Calculations on Sr2SbTaO6 (I4/m) with GGA-PBEsol yield a theoretical E_g of 1.8 eV.

With r²SCAN, we obtain for cubic perovskite barium metatitanate a theoretical E_g of 2.1 eV. As measured, BaTiO3 (Pm-3m) has a band gap of 3.41 eV (thermal gap from high-temperature equilibrium conductivity (above 600 C), conductivity minimum vs PO2).

With HSE06@PBE, we obtain for moissanite-6H (carborundum) ((0001) plane strained biaxially by -2%) a theoretical E_g of 2.8 eV. Experimentally, unstrained SiC (6H, P63mc) has a band gap of 3.0 eV (indirect).

With GW (G0W0@PBE), we obtain for antifluorite sodium monoxide (+2.4% strain along the [111] axis, no transverse cell relaxation) a theoretical E_g of 3.3 eV.

Calculations on wurtzite aluminum monophosphide (in the unit cell of GaP) with HSE06 yield a theoretical E_g of 2.8 eV. Measurements on unstrained AlP (zincblende, F-43m) find a band gap of 2.43 eV (300 K, indirect).

With PBE0, we obtain for CuPt-ordered In0.5Ga0.5As (R3m) (under biaxial strain of +3.6% in the (0001) plane, other dimensions fixed) (remark: doubtful: the run may have ended in a false, metastable or unconverged electronic or spin state) a theoretical E_g of 0.9 eV. In experiments on unstrained In0.5Ga0.5As (alloy, F-43m), the band gap is 0.81 eV.

With GGA-PBEsol, we obtain for CoNiAl (P3m1) ((10-10) plane strained biaxially by -0.75%) a theoretical E_g of 0.0 eV.

With PBE0@PBE, we obtain for monoclinic Ba2BiTaO6 ((001) plane strained biaxially by +1%) a theoretical E_g of 4.4 eV. Experimentally, Ba2BiTaO6 (R-3) has a band gap of 3.2 eV (film, 40 nm, optical absorption).

With r²SCAN, we obtain for In5AlSb2As4 (Pmm2) (remark: doubtful: the gap is so narrow that the bands may be crossed or inverted) a theoretical E_g of 0.1 eV.

Calculations on CdB2ZrO6 (R-3) with r2SCAN+rVV10 yield a theoretical E_g of 4.4 eV.

With GW (G0W0@PBE), we obtain for Pb2CaMoO6 (Fm-3m) (remark: doubtful: the step to a band edge, which was taken from another method's bands, may not hold here) a theoretical E_g of 1.9 eV.

Calculations on iron digermanide (FeGe2) (Fmmm) (under biaxial strain of +2% in the (110) plane, other dimensions fixed) with GGA-PBE yield a theoretical E_g of 0.0 eV. When unstrained FeGe2 (I4/mcm) is measured, the band gap is 0 eV (metallic, no gap).

Calculations on Mo2SeTe3 (P3m1) (-1% uniaxial strain along [0001]) with GW (G0W0@PBE) yield a theoretical E_g of 0.9 eV.

Calculations on InBP2 (R3m) ((0001) plane strained biaxially by +1.2%) with GGA-PBE (remark: doubtful: the gap is so narrow that the bands may be crossed or inverted) yield a theoretical E_g of 0.1 eV.

Calculations on Mg3PSb (P3m1) (at p = 2 GPa) with GLLB-SC yield a theoretical E_g of 1.7 eV.

Calculations on an isolated sheet of SnSSe with GGA-PBE (remark: doubtful: the gap is so narrow that the bands may be crossed or inverted) yield a theoretical E_g of 0.1 eV.

With GGA-PBEsol, we obtain for ordered GaSb0.875As0.125 (F-43m) a theoretical E_g of 0.0 eV.

Calculations on an isolated sheet of WReSe4 (isotropic in-plane strain of +2.4%) with r2SCAN+rVV10 yield a theoretical E_g of 0.0 eV.

With vdW-DF-cx, we obtain for ordered Hf0.5Ti0.5N (P4/mmm) ((001) plane strained biaxially by +3%) a theoretical E_g of 0.0 eV.

Calculations on TaWMo3P5 (P3m1) with MS2 yield a theoretical E_g of 0.0 eV.

With GGA-PBEsol, we obtain for PbSi2C3 (P3m1) a theoretical E_g of 0.4 eV.

Calculations on Ga5As3Sb2 (R3m) with r²SCAN yield a theoretical E_g of 0.0 eV. As measured, GaAs0.6Sb0.4 (alloy, F-43m) has a band gap of 0.95 eV (298 K, E0 transition; flash-evaporated films and bulk samples, optical measurement).

Calculations on β-quartz germanium(IV) oxide with HSE06 yield a theoretical E_g of 4.9 eV. In the lab, GeO2 (rutile, P42/mnm) shows a band gap of 4.6 eV (single crystal, spectroscopic ellipsometry).

With HSE06@PBE, we obtain for WSTe (R3m) a theoretical E_g of 0.9 eV.

Calculations on NbW3S7Se (Pm) (-1.5% axial strain in the [010] direction) with vdW-DF2 yield a theoretical E_g of 0.0 eV.

Calculations on ReAg (Pm-3m) with GGA-PBE yield a theoretical E_g of 0.0 eV.

Calculations on HfS2 (P-3m1) (on the lattice of HfSe2) with r2SCAN+rVV10 yield a theoretical E_g of 1.7 eV. Experiment gives unstrained HfS2 (P-3m1) a band gap of 1.96 eV (indirect).

With LDA, we obtain for PbBiFeTiO6 (Imm2) a theoretical E_g of 0.7 eV.

With HSE06@PBE, we obtain for PbAl2ZrO6 (R32) a theoretical E_g of 3.6 eV.

Calculations on Pb2SeTe (R3m) with HSE06 yield a theoretical E_g of 0.9 eV. Experiment gives PbSe0.5Te0.5 (alloy, Fm-3m) a band gap of 0.3 eV (300 K, optical gap).

With GW (G0W0@LDA), we obtain for t-zirconium(IV) oxide (under biaxial strain of +3.6% in the (001) plane, other dimensions fixed) a theoretical E_g of 5.0 eV. Measurements on unstrained ZrO2 (tetragonal, P42/nmc) find a band gap of 5.8 eV.

Calculations on Ti5VC4 (P-3m1) with GGA-PBE yield a theoretical E_g of 0.0 eV.